First-principles data

Pd2PtCo3O6 (C2/m), (100) surface, 19.0 Å film by optB88-vdW -> calculated band gap 0.00 eV
rhombohedral silver tin diselenide(11-20) slab (R-3m), 8.1 Å thick film by GGA-PBE -> calculated band gap 0.37 eV
TaNbW2Se8 (Pmm2) by rSCAN -> calculated band gap 0.00 eV
CuAu-ordered Ga2AsP (P-4m2) by HSE06@PBE -> calculated band gap 1.57 eV [experimental value: Ga2AsP (alloy, F-43m): band gap 2.0 eV (300 K)]
muriate of potash, (110) film, ≈8 Å thick, K → Na substitution at the outermost K sites by HSE -> calculated band gap 4.60 eV
triclinic Mg4Ge2SnSiN8 (P1) by GGA-PBE -> calculated band gap 2.43 eV
rh-indium sesquioxide(0001) slab, 12.1 Å thick film by HSE06@PBE -> calculated band gap 2.68 eV [experimental value: bulk In2O3 (corundum (α), R-3c): optical gap 3.7 eV]
tetragonal YPtGa3(1 0 0) slab (I-4m2), 4.1 Å thick film by r²SCAN -> calculated band gap 0.00 eV
aluminium antimonide by GGA-PBE -> calculated band gap 1.25 eV [experimental value: band gap 1.58 eV (sphalerite, 300 K, indirect)]
orthorhombic MgCuSe2(1 0 0) slab (Pmn21), 6.0 Å thick film by GGA-PBEsol -> calculated band gap 0.00 eV
tetragonal IrCu(1 1 0) slab (P4/mmm), 7.5 Å thick film by r²SCAN -> calculated band gap 0.00 eV
Si3GeSn2 (Imm2), (010) surface, 8.3 Å film, hydrogen-capped by HSE06@PBE -> calculated band gap 1.32 eV